Crystal  Symmetry  Case  Method  Remark  Result  experimental value
(100) AlAgRuTi surface  I-4m2  7.5-Å-thick slab  HSE06  -  density of states within about 0.2 eV of the Fermi energy 0.386 states/eV per atom  -
2H-TaS2  -  substitutional Cl impurity at the S site (Cl_S), 1 in every 16 substituted  SCAN+rVV10  doubtful: the cells may differ in a second way, such as a distortion that only some of them made, so their differences needn't come from the stated change  density of states within about 0.4 eV of the Fermi energy 0.465 states/eV per atom  -
(10-10) AlZn2PdY4 surface  R-3m  4.3-Å-thick slab  HSEsol  -  density of states within about 0.2 eV of the Fermi energy 0.862 states/eV per atom  -
(010) Ga2Pd6Sc surface  C2/m  4.5-Å-thick slab  r2SCAN  -  E_vac − EF 4.46 eV  -
CrGeO4  I4_1md  -  PBEsol+DMFT  -  highest long-lived on-site d-electron moment in the paramagnetic (PM) phase 1.995 μ_B; largest instantaneous d-shell magnetic moment 2.360 μ_B  -
VBiO4  C2  -  PBEsol  -  average volume per atom 15.0 Å^3/atom  VBiO4 (Pbcn): volume = 13.51 Å³/atom (diffraction)
hexagonal NiAgO2  P6_3/mmc  -  r2SCAN  doubtful: the cell's symmetry or starting geometry may have kept it from a lower structure  density of states within about 0.4 eV of the Fermi energy 0.398 states/eV per atom; maximum site-projected spin moment 1.002 μ_B  NiAgO2 (2H hexagonal, charge-ordered sqrt3 x sqrt3 cell, P6322): ordered moment = 1.522 μB (for Ni, 4 K, neutron powder diffraction)
W7Mo5  Cmmm  V substituting for W (site 2 of 3), 1 in 14  r2SCAN  -  energy of substitution -0.48 eV  -